Computed values

At the r2SCAN+rVV10 level, La3SbO3F3 (R3m) shows an E_f of -3.74 eV per atom.

According to r2SCAN+U, Fe2ScOsO8 (Cmmm) has a calculated direct band gap of 0.69 eV.

At the DFT-HSE06 level, Li2CaAmH6 (Fm-3m) shows an atomic volume of 9.8 Å3/atom.

At the DFT-r2SCAN level, Y2Co3Ni (C2/c) shows an E_f of -0.15 eV per atom.

At the DFT-PBE level, caesium tellurate (P-3m1) shows a crystallographic density Dx of 4.17 g/cm3, a signed distance to the hull of all other phases (positive above) of 6 meV atom⁻¹ and a cohesive energy of the solid of 3.72 eV per atom.

According to r2SCAN+D3, ZrCl2 (Pnma) has a net spin moment of 0.00 Bohr magnetons per atom.

According to r2SCAN+rVV10, ThGeF8 (Cm) has a net spin moment of 0.00 Bohr magnetons per atom.

At the r2SCAN+rVV10 level, NH4CoF3 (I4/mcm) shows an atomic volume of 7.6 Å3/atom.

At the DFT-r2SCAN level, LaAuZnGe (Cmcm) (no spin) shows an atomic volume of 21.7 Å3/atom.

According to DFT-PBE, Rh7Te (P4/nmm) has a net spin moment of 0.00 Bohr magnetons per atom.

At the DFT-r2SCAN level, CsBH4S4 (P4/n) shows a calculated energy band gap of 4.56 eV.

According to DFT-r2SCAN, WOsSi (Pnma) has a net spin moment of 0.00 Bohr magnetons per atom.

According to DFT-r2SCAN, Ta2NiC (P4/nmm) has a net spin moment of 0.00 Bohr magnetons per atom.

At the DFT-PBEsol level, Cs2PdBr3Cl (Amm2) (compare: mixture) shows a V0 (PBEsol) of 39.41 Å3/atom and an E_form at the PBEsol level of -1.275 eV per atom.

In experiments on Cs2PdF6 (Fm-3m), the volume is 20.25 Å³/atom (diffraction). At the DFT-PBE level, Cs2PdF6 (Fm-3m) shows an atomic volume of 22.0 Å3/atom.

In experiments on Mn2SiO4 (tephroite, Pnma), the density is 4.1 g/cm³. According to DFT-r2SCAN, dimanganese silicate (I-42d) has a crystallographic density Dx of 3.92 g/cm3, a signed distance to the hull of all other phases (positive above) of -15 meV atom⁻¹ and a cohesive energy of the solid of 5.63 eV per atom.